{"formula": "Zn2SSe", "sg": "P-4m2", "case": "+2.4% uniaxial strain along [001]", "xc": "LDA (VWN)", "calculated smallest direct gap [eV]": 1.158}
{"formula": "tetragonal PtS", "xc": "HSE06", "calculated smallest direct gap [eV]": 1.691, "lab value": "band gap = 0.64 eV (tetragonal, B17, polycrystal, thermal gap, p-type)"}
{"formula": "MgZnO2", "sg": "R3m, no. 160", "case": "under an applied pressure of 2 GPa", "xc": "PBE", "calculated smallest direct gap [eV]": 1.387, "lab value": "MgZnO2 (alloy, P63mc): band gap = 4.5 eV (film)"}
{"formula": "CsPbCl2Br", "sg": "P4/mmm, no. 123", "case": "+1.2% biaxial strain parallel to (100)", "xc": "PBEsol+D3(BJ)", "calculated smallest direct gap [eV]": 1.432, "lab value": "unstrained CsPbCl2Br (alloy, Pnma): band gap = 2.88 eV"}
{"formula": "GeScSb3S7", "sg": "P3m1, no. 156", "xc": "HSE06", "calculated smallest direct gap [eV]": 1.033}
{"formula": "ScAl3B2N6", "sg": "P3m1", "xc": "PBE", "calculated smallest direct gap [eV]": 2.749}
{"formula": "Cu3TaSe3S", "sg": "R3m", "case": "+1.5% biaxial strain in the (11-20) plane, other dimensions held", "xc": "GLLB-SC", "calculated smallest direct gap [eV]": 3.183}
{"formula": "NaYAsBr", "sg": "R3m, no. 160", "case": "under an applied pressure of 2 GPa", "xc": "GW (G0W0@PBE)", "calculated smallest direct gap [eV]": 2.940}
{"formula": "HfZr3S8", "sg": "Amm2, no. 38", "xc": "r²SCAN", "calculated smallest direct gap [eV]": 1.268}
{"formula": "InGaSe2", "sg": "R3m, no. 160", "case": "under an applied pressure of 6 GPa", "xc": "HSE06", "calculated smallest direct gap [eV]": 1.454}
{"formula": "HfZrSnS6", "case": "2D slab", "xc": "PBEsol", "calculated smallest direct gap [eV]": 1.111}
{"formula": "cubic perovskite RbZnF3", "sg": "Pm-3m", "xc": "PBE", "calculated smallest direct gap [eV]": 4.807}
{"formula": "CdGe2SiS5", "sg": "Cm, no. 8", "xc": "PBE", "calculated smallest direct gap [eV]": 0.916}
{"formula": "GaAlO3", "sg": "R32, no. 155", "case": "ε = +3.6% along [0001], all other strain components zero", "xc": "HSE06@PBE", "calculated smallest direct gap [eV]": 5.110, "lab value": "GaAlO3 (alloy, R-3c): band gap = 6.45 eV (film, XPS energy-loss onset)"}
{"formula": "SrF2", "sg": "Pmc2_1, no. 26", "xc": "HSE06@PBE", "calculated smallest direct gap [eV]": 8.439}
{"formula": "YNbO4", "sg": "P-4m2", "xc": "HSE06@PBE", "calculated smallest direct gap [eV]": 4.133, "lab value": "YNbO4 (monoclinic fergusonite, C2/c): band gap = 4.55 eV (powder, UV-vis diffuse reflectance)"}
{"formula": "cubic perovskite PbSnO3", "sg": "Pm-3m", "case": "at 4 GPa", "xc": "PBE0", "calculated smallest direct gap [eV]": 4.846, "lab value": "PbSnO3 (Fd-3m) at ambient pressure: band gap = 2.8 eV (powder, UV-vis diffuse reflectance)"}
{"formula": "SnSi7Ge8", "sg": "P-4m2, no. 115", "case": "under an applied pressure of 4 GPa", "xc": "PBE0@PBE", "calculated smallest direct gap [eV]": 1.338}
{"formula": "PbSn3O4", "case": "2D slab", "xc": "LDA", "calculated smallest direct gap [eV]": 2.626}
{"formula": "cuprite Cu2O", "case": "+2.4% biaxial strain parallel to (110)", "xc": "GW (G0W0@LDA)", "calculated smallest direct gap [eV]": 1.258, "lab value": "unstrained Cu2O (Pn-3m): band gap = 2.1 eV (direct)"}
{"formula": "WSTe", "sg": "P6_3mc, no. 186", "xc": "rev-vdW-DF2", "calculated smallest direct gap [eV]": 1.470}
{"formula": "ScYAlN3", "sg": "P3m1, no. 156", "xc": "PBE0", "calculated smallest direct gap [eV]": 3.373}
{"formula": "Cd2AlIn3O8", "sg": "R-3m, no. 166", "case": "+3.6% biaxial strain parallel to (0001)", "xc": "HSE06@PBE", "calculated smallest direct gap [eV]": 2.149}
{"formula": "Ge4SSe3", "sg": "Pm, no. 6", "xc": "HSE06@PBE", "calculated smallest direct gap [eV]": 1.529}